* CuAuBr2 (R-3m, rhombohedral): SCAN (remark: doubtful: it includes the strain energy of another functional's geometry) formation enthalpy -0.03 eV atom⁻¹
* FeSi-type RuSi: PBE formation enthalpy -0.63 eV atom⁻¹ [experiment: RuSi (phase not stated): formation enthalpy = -84.5 kJ/mol (298 K)]
* HgCd4S4Se (I-4m2): PBE (remark: doubtful: it includes the strain energy of another functional's geometry) formation enthalpy -0.48 eV atom⁻¹
* M'-YTaO4: PBE formation enthalpy -3.29 eV atom⁻¹ [experiment: formation enthalpy = -2067 kJ/mol (M' monoclinic, powder, 298 K, oxide melt solution calorimetry with literature oxide enthalpies)]
* HfCu (Pm-3m, cubic): PBE formation enthalpy -0.09 eV atom⁻¹
* cubic CdS (F-43m, cubic): r2SCAN formation enthalpy -0.80 eV atom⁻¹ [experiment: formation enthalpy = -148 kJ/mol (give or take 0.022, at 298 K, by oxide melt solution calorimetry)]
* MgLaCrO4 (P4/nmm, tetragonal): PBE+U formation enthalpy -3.12 eV atom⁻¹
* Mn6SbCoO12 (P1): PBE+U formation enthalpy -1.83 eV atom⁻¹
* Mg2Co3Cu3C2 (P-4m2, tetragonal): PBEsol formation enthalpy 0.07 eV atom⁻¹
* LiBiZr2O6 (P4/mmm, tetragonal): PBE formation enthalpy -2.38 eV atom⁻¹
* In4GaAs5 (R3m, rhombohedral): WC (remark: doubtful: it includes the strain energy of another functional's geometry) formation enthalpy -0.21 eV atom⁻¹
* Zr4Se5S3 (Cm, monoclinic): r2SCAN+D3(BJ) formation enthalpy -1.50 eV atom⁻¹
* antiperovskite Li3OF (Pm-3m, cubic): SevenNet-0 (machine-learned potential) formation enthalpy -2.08 eV atom⁻¹
* Sb4Se3Te3 (P-1, triclinic): r2SCAN+rVV10 (remark: doubtful: it includes the strain energy of another functional's geometry) formation enthalpy -0.19 eV atom⁻¹
* L12 AuAg3 (Pm-3m, cubic): PBE formation enthalpy -0.04 eV atom⁻¹
* B2 LaMg (Pm-3m): r2SCAN formation enthalpy -0.14 eV atom⁻¹ [experiment: formation enthalpy = -0.126 eV/atom (298 K)]